Computed values

- cubic Laves phase CaAl<sub>2</sub>: r2SCAN+D4 cell volume per atom 21.0 Å³ per atom; vs measured: volume = 21.49 Å³/atom (diffraction)
- scheelite calcium wolframate: DFT-PBEsol bulk modulus B 82 GPa; vs measured: bulk modulus = 78 GPa
- Ti<sub>3</sub>GeC<sub>2</sub> MAX phase: rVV10 ΔE<sub>f</sub> -0.80 eV per atom
- alpha-strontium metatantalate: vdW-DF-cx cell volume per atom 13.1 Å³ per atom; vs measured: volume = 13.12 Å³/atom (diffraction)
- GdPt (Pnma): PBE+D3 cell volume per atom 22.0 Å³ per atom; vs measured: volume = 22.25 Å³/atom (diffraction)
- W5B21 (P63/m): r2SCAN+rVV10 cell volume per atom 8.5 Å³ per atom
- dithorium trisulfide (Th<sub>2</sub>S<sub>3</sub>) (Pnma, orthorhombic): rev-vdW-DF2 cell volume per atom 23.0 Å³ per atom; vs measured: volume = 23.61 Å³/atom (diffraction)
- osmium tetraoxide (OsO<sub>4</sub>) (C2/c, monoclinic): DFT-PBEsol ΔE<sub>f</sub> -0.98 eV per atom; vs measured: formation enthalpy = -93.4 kcal/mol (yellow, c II, 298 K)